| compound | symmetry | system | theory | remark | result | experimental value |
|---|---|---|---|---|---|---|
| Ga2AlP3 | P3m1 | (11-20) surface, 5.8 Å film | HSE06@PBE | - | ionization energy 6.00 eV | - |
| monoclinic ordered Hf0.5Zr0.5O2 | P21/m | neutral interstitial Hf, calculated in a cell of 24 atoms | HSE06@PBE | - | computed widest gap near the Fermi level 3.225 eV; computed gap between filled and empty levels 1.533 eV | - |
| orthorhombic WRuO5 | Amm2 | - | DFT-LDA | doubtful: it includes the strain energy of another functional's geometry | energy of formation -1.93 eV/atom | - |
| trigonal In3NP2 | P3m1 | (11-20) surface, film thickness 5.9 Å | GGA-PBEsol | - | electron affinity 4.50 eV | - |
| monoclinic Sn2GeSSe5 | Cm | ultrathin sheet, 2-layer stack | PBEsol+D3(BJ) | - | computed band gap 0.41 eV | - |
| monoclinic PtZrS2Se2 | Pm | ultrathin sheet, 1 layer thick | DFT-LDA | doubtful | ionization energy 5.64 eV | - |
| orthorhombic TaTiSi4 | F222 | (110) surface, film thickness 4.1 Å | DFT-LDA | doubtful: it includes the strain energy of another functional's geometry | surface energy 2.38 J/m2 | - |
| trigonal Al2Zn | P-3m1 | - | PBE+D3 | - | density of states within about 0.2 eV of the Fermi level 0.339 states/eV per atom; mean Fermi velocity 13.17 10⁵ m/s | - |
| monoclinic BiSb3Te6 | Pm | ultrathin sheet, 1 layer thick | HSE | - | electron affinity 4.14 eV | - |
| cubic GaF3 | Pm-3m | - | GGA-PBEsol | - | volume 13.5 Å³/atom | GaF3 (R-3c): volume = 11.77 Å³/atom (293 K, diffraction) |
| rhombohedral Sn4S6TeSe | R3m | - | GGA-PBE | - | elastic Debye temperature 241.1 K | - |
| triclinic ordered Hf0.5Ti0.5Si2 | P-1 | substitutional Y impurity at the Hf site, 1 out of 6 | r²SCAN | - | density of states within about 0.4 eV of the Fermi level 0.237 states/eV per atom | - |
| hexagonal ZrSSe | P63mc | ultrathin sheet, 4-layer stack | DFT-LDA | doubtful: the gap is so narrow that the bands may be crossed or inverted | computed band gap 0.03 eV | ZrSSe (P-3m1): band gap = 1.46 eV (single crystal, n-type, approximate) |
| alpha-Bi2SeO5 | Aem2 | substitutional Ge impurity at the Bi site (3-fold site), 1 out of 8 | rev-vdW-DF2 | - | lattice constant a 11.39 Å; lattice constant b 16.26 Å; lattice constant c 5.500 Å; mean distance from the doped site to its 3 nearest neighbours 1.838 Å; change in volume per atom -0.938 % | - |
| monoclinic InAlSc4N6 | C2/m | (010) surface, film thickness 4.7 Å | GGA-PBE | - | work function 3.22 eV | - |
| monoclinic AlCo | C2/m | (001) surface, film thickness 7.8 Å | r²SCAN | - | net moment 0.55 μB/atom | - |